1. RbInS2 [C2/c]: r2SCAN lattice constant a 11.181 Å, b 11.181 Å, c-axis lattice parameter 15.715 Å, angle between the a and c axes 100.26 °; vs expt.: a = 11.065, b = 11.064, c = 15.58 Å (single crystal, 153 K, single-crystal X-ray diffraction, on the paper's own axes)
2. rock-salt MgS [Fm-3m, No. 225]: BLYP bulk modulus B 68 GPa; vs expt.: bulk modulus 78.9 GPa
3. zircon-type ScPO4 [I4_1/amd, No. 141]: r2SCAN NAC-corrected ω_max at Γ 1203 1/cm
4. Nd3Ni13B2 [P6/mmm]: r2SCAN lattice constant a 4.992 Å, c-axis lattice parameter 10.827 Å; vs expt.: a = 5.005, c = 10.904 Å (hexagonal, X-ray diffraction)
5. Co3O4 [Fd-3m, No. 227]: r2SCAN0 calculated minimum direct band gap 4.78 eV
6. garnet-type Co3Al2Si3O12: RPBE (remark: in its own antiferromagnetic order) magnetization M 0.00 μ_B/atom
7. Cr3Si-type Mo3Si: HSEsol bulk modulus B 295 GPa
8. Cu2MnAl Heusler alloy [Fm-3m]: SCAN lattice constant a 5.869 Å; vs expt.: a = 5.968 Å (β', D0_3)
9. YNi2B2C [I4/mmm, No. 139]: r2SCAN0 Θ_D 547 K; vs expt.: Debye temperature 490 K (calorimetric, specific heat)
10. LiMgPO4 [Pnma, No. 62]: revPBE+D3 E_form -2.55 eV/atom
11. beta-brass (CuZn): vdW-DF-cx C33 139 GPa, C44 92.5 GPa, C66 92.5 GPa; vs expt.: C44 82.4 GPa (experiment)
12. heazlewoodite (Ni3S2): revTPSS cell volume per atom 12.9 Å³ per atom; vs expt.: volume 13.60 Å³/atom (diffraction)